DFT results

- cesium potassium gold arsenide CsKAuAs (Ama2): optB88-vdW average volume per atom 33 Å3/atom
- Ga2SeTe (R-3m): r2SCAN average volume per atom 23 Å3/atom
- Au2CdSiS4 (I-42m): PBEsol average volume per atom 21 Å3/atom
- Sc-Ti-Fe-Re compound ScTiFe2Re2 (Imm2): r2SCAN+rVV10 (remark: doubtful) average volume per atom 15 Å3/atom
- nickel oxide NiO (R-3m), -1.5% [11-20] uniaxial strain: rigid-ion Morse (force field) average volume per atom 9 Å3/atom; vs observed: unstrained NiO (Fm-3m): volume = 9.08 Å³/atom (diffraction)
- Al3As2P (I-4m2), (001) biaxial strain, ε = +2%: PBEsol average volume per atom 22 Å3/atom
- beryllium selenide BeSe (P-3m1): rVV10 average volume per atom 19 Å3/atom
- double perovskite AlO6Sr2Ta: LDA average volume per atom 11 Å3/atom